First-principles data

- ordered Bi2Te1.5Se1.5, free-standing 2D crystal, +2.25% biaxial strain in its plane: PBE E_vac − E_CBM 5.07 eV
- Pb2CuWSe6 (I4/m): PET-MAD-S 1.6 (machine-learned potential) atomic volume 23.7 Å³ per atom
- AlGaInAs3 (Imm2), -1.5% uniaxial strain along [010]: PET-OMat-S (machine-learned potential) atomic volume 25.3 Å³ per atom
- ordered W0.75Mo0.25S0.5Se1.5 (Pm), +4.5% uniaxial strain along [010]: PBE+D3(BJ) harmonic average of the effective mass of holes over crystal directions 0.729 m_e, strain energy per atom 20.62 meV/atom, tension-positive uniaxial stress 7.401 GPa
- ordered Ba0.5Sr0.5Hf0.5Ti0.5O3 (Pmmm), +1.5% uniaxial strain along [001], other dimensions held: PBE strain energy per atom 2.610 meV/atom, tension-positive uniaxial stress 4.334 GPa
- Ag3Sb (P6_3/mmc): rSCAN computed band gap 0.00 eV; vs experimental value: Ag3Sb (phase not stated): band gap 0 eV (metallic, no gap)
- Fe3Zr2Ge (P6_3/mmc): LDA computed band gap 0.00 eV
- InCuTb (P-62m), -0.75% biaxial strain in the (0001) plane: PET-OMat-S (machine-learned potential) atomic volume 21.2 Å³ per atom
- Cu2Mg5O7 (C2/m): SevenNet-0 (machine-learned potential) E_f -2.07 eV per atom
- CuGe2HfO5 (P3m1): rVV10 E_f -1.67 eV per atom
- SiO2 (P6_222): PBE+D3 atomic volume 13.8 Å³ per atom; vs experimental value: volume 13.23 Å³/atom (diffraction)
- InBNSb (P3m1), -1.2% biaxial strain in the (0001) plane: PET-MAD-S 1.6 (machine-learned potential) (remark: without LO-TO splitting) maximum zone-center phonon frequency (no LO-TO splitting) 874 cm⁻¹
- hexagonal LiI: WC atomic volume 32.0 Å³ per atom; vs experimental value: LiI (Fm-3m): volume 27.00 Å³/atom (diffraction)
- ZrS2 (Fm-3m): PBEsol crystal density 4.354 g/cm3, avg. NN distance rNN 2.680 Å, lattice constant a 6.188 Å, shortest interatomic distance involving Zr 2.680 Å; vs experimental value: ZrS2 (hexagonal, P-3m1): density 3.82 g/cm³ (298 K)
- MoTaTe4 (Pm): rev-vdW-DF2 DOS within ~0.2 eV of EF 0.586 states/eV per atom
- ordered Mg0.2Cd0.4Zn0.4S (R3m): PBE+D3(BJ) (remark: doubtful; without LO-TO splitting) maximum zone-center phonon frequency (no LO-TO splitting) 386 cm⁻¹
- NbLi5O5 (C2/m): vdW-DF-cx atomic volume 9.9 Å³ per atom
- W3HfN4 (Cmmm): vdW-DF-C09 atomic volume 10.5 Å³ per atom
- SnCdSe2 (P-4m2): PBE atomic volume 34.1 Å³ per atom
- ordered W0.5Mo0.5S1.75Se0.25 (Pm), -3% uniaxial strain along [010]: GFN1-xTB (tight binding) atomic volume 17.2 Å³ per atom
- NaSbF6 (Fm-3m), +1.6% uniaxial strain along [110]: PBEsol (remark: without LO-TO splitting) maximum zone-center phonon frequency (no LO-TO splitting) 628 cm⁻¹
- SnCdCa (P-62m): revPBE computed band gap 0.00 eV
- CdHgSeTe (P3m1): PBE (remark: doubtful) stiffness matrix element C44 10.71 GPa, Poisson's ratio (Hill) 0.359, polycrystalline longitudinal sound velocity 2.898 km s⁻¹, polycrystalline shear wave velocity 1.358 km s⁻¹, Debye characteristic temperature from elastic data 140.7 K
- ordered Sn0.5Ge0.5O, free-standing 2D crystal: HSEsol E_vac − E_CBM 2.32 eV
- L12 NiPt3 (Pm-3m), -0.5% biaxial strain in the (001) plane: SevenNet-l3i5 (machine-learned potential) atomic volume 14.5 Å³ per atom
- Nb2TaC3 (Immm), on the lattice of TaNb2N3: LDA computed band gap 0.00 eV
- RuTiO3 (R3c), at 2.5 GPa: GLLB-SC harmonic average of the effective mass of holes over crystal directions 1.313 m_e
- Sn6CuAu2Ni3 (P-3m1): PET-OMat-S (machine-learned potential) lowest optical-branch frequency at the BZ center (negative for an imaginary mode) 42.70 cm⁻¹
- Bi8Se3S (P3m1): PBE+D3(BJ) E_f -0.18 eV per atom
- Gd2O3 (P6/mmm): HSE06 total magnetic moment per atom 2.80 μB per atom
- TiSeTe (P-6m2), +3% biaxial strain in the (0001) plane: rev-vdW-DF2 strain along the (0001) plane normal -2.290 %
- ordered CuAsS1.5Te0.5Se (Cm): PBE Cu-site bond length averaged over the 5 nearest neighbours 2.594 Å